Compound, Space group, System, Method, Calculated band gap [eV], expt.
rhombohedral HfOI2, "R3m, rhombohedral", at 0.5 GPa, optB88-vdW, 1.1, -
trigonal calcium cadmium phosphide (CaCd2P2), "P-3m1, trigonal", +2% biaxial strain in the (0001) plane, TPSS, 0.9, "unstrained CaCd2P2 (P-3m1): band gap = 1.58 eV (powder, photoluminescence)"
tetragonal Ti-Cr compound Ti2Cr, "I4/mmm, tetragonal", "+3% biaxial strain in the (001) plane, other dimensions held", DFT-HSE06, 0.0, -
tetragonal Rb2O8IBr, "I-4m2, tetragonal", on the lattice of Cs2O8IBr, DD-r²SCANH, 7.4, -
monoclinic ClBr, "P2_1/c, monoclinic", -, HSE06+D3(BJ), 2.5, -
tetragonal InAl4Sb2As3, "I-4m2, tetragonal", -, DFT-HSE06, 1.4, -
tetragonal tantalum niobium selenide (TaNbSe), "P4mm, tetragonal", on the lattice of TaNbS, N12-SX, 0.0, -
W2V2Se3Te5, P3m1, -, HSEsol, 0.0, -